Calculated properties

Task: estimate the PBE0 result for ordered In₀.₂₅Al₀.₇₅As (space group Amm2).
Answer: calculated bandgap energy 2.5 eV

Task: estimate the rSCAN result for Ag2 As2 Eu1 Sr1 (space group P-3m1).
Answer: calculated bandgap energy 0.0 eV

Q: What does HSE06 give for cubic BZO (space group Pm-3m)?
A: The calculated bandgap energy is 4.6 eV.
Experimentally, it has a band gap of 5.02 eV (powder, diffuse reflectance).

Q: What does r²SCAN give for C1 Hf1 O1 Sn1 (space group R3m)?
A: The calculated bandgap energy is 2.2 eV.